PBEsol gives delafossite PtCoO₂ (112̄0) (thickness t = 5.6 Å) a DOS near EF (about ±0.2 eV) of 0.606 states/eV per atom.

PBEsol gives P substituting for C in Si3CGe2 (space group I-4m2) (1 in 5) a DOS near EF (about ±0.4 eV) of 0.157 states/eV per atom.

PBE+D3(BJ) predicts that an ultrathin sheet of HfPtS₂Te₂ (space group No. 6) (thickness 1 layer) has a heat of formation of -0.62 eV/atom.

LDA predicts that a strontium dopant on a lanthanum site in LaY₃Se₄ (space group No. 221) (25% Sr substitution) has a DOS near EF (about ±0.4 eV) of 0.501 states/eV per atom.

revPBE gives a (0001)-oriented film of TaSi₂ (~9 Å thick, outermost Si replaced by As) an E_vac − EF of 4.25 eV.

PBEsol gives CrB-type ZrNi (001) (thickness t = 6.0 Å) a specific surface energy of 2.15 J/m².

PBE predicts that In₂CTe (space group No. 160) has a K0 of 46 GPa.

r2SCAN predicts that Hf substituting for Zr (14-fold site) in Zr6NiTe2 (space group P-62m) (16.7% Hf) has a DOS near EF (about ±0.4 eV) of 0.602 states/eV per atom.

PBE+rVV10L gives Ni₂B (101) (space group No. 140) (thickness t = 8.0 Å) a DOS near EF (about ±0.2 eV) of 0.618 states/eV per atom.

PBEsol predicts that a neutral cobalt-on-iron antisite defect in FeCoNi (space group No. 107) (27 atoms/cell) has a DOS near EF (about ±0.4 eV) of 1.109 states/eV per atom, a spin polarization near EF of -52.91 %, a net magnetic moment of the simulation cell (spin only) of 42.23 μB and a maximum site-projected spin moment of 2.545 μB.

HSE03 predicts that ordered Hf₀.₅Zr₀.₅Se₂ (space group No. 11) has a calculated electronic band gap of 0.59 eV.

PBE predicts that fluorite-type AuGa₂ (111) (thickness t = 14.3 Å) has an E_vac − EF of 4.20 eV.

PET-OMat-S (machine-learned potential) predicts that ordered Zr₀.₂₅Ti₀.₇₅N (space group No. 12) has a V/N of 10.3 Å³ per atom.

MACE-MPA-0 (machine-learned potential) gives the (111) surface of Pd (space group Fm-3m) (9.0 Å film) a specific surface energy of 1.35 J/m². As measured, Pd (fcc, Fm-3m) has a mean surface energy of 2.1 J/m².

PBEsol predicts that a (110)-oriented film of CoSi₂ (~9 Å thick, outermost Si replaced by W) has a DOS near EF (about ±0.2 eV) of 0.884 states/eV per atom, a spin polarization near EF of -7.82 % and a maximum site-projected spin moment of 0.151 μB.

LAK predicts that rammelsbergite (NiAs₂) (space group No. 58) has a DOS near EF (about ±0.4 eV) of 0.303 states/eV per atom.

PBEsol predicts that a molybdenum dopant on a niobium site in C15 NbCr₂ (space group No. 227) (1/8 substitution) (remark: doubtful) has a DOS near EF (about ±0.4 eV) of 1.082 states/eV per atom.

HSE06@PBE gives an ultrathin sheet of ordered Sn₀.₅Ge₀.₅Se₀.₅Te₀.₅ (space group No. 6) (thickness 1 layer) a calculated electronic band gap of 1.15 eV.

AM05 gives Al₆As₅P (101̄0) (space group No. 157) (thickness t = 6.0 Å) a valence band maximum below the vacuum level of 5.44 eV.

PBE+D3 gives an ultrathin sheet of BiSbSTe₂ (space group No. 160) (2 ML) (remark: doubtful) a CBM depth below vacuum of 4.11 eV.

HSE06 predicts that 4H-Ge (0001) (space group No. 194) (H-passivated thin film, t = 19.7 Å) has a CBM depth below vacuum of 3.76 eV.

PBEsol predicts that behierite (BTaO₄) has a V/N of 8.8 Å³ per atom. Experimentally, it has a volume of 8.82 Å³/atom (diffraction).

PBEsol predicts that SnPbSe₂ (space group No. 123) has a K0 of 56 GPa.

PBE predicts that ordered ZnS₀.₅Se₀.₅ (112̄0) (space group No. 156) (thickness t = 3.9 Å) has a CBM depth below vacuum of 3.25 eV.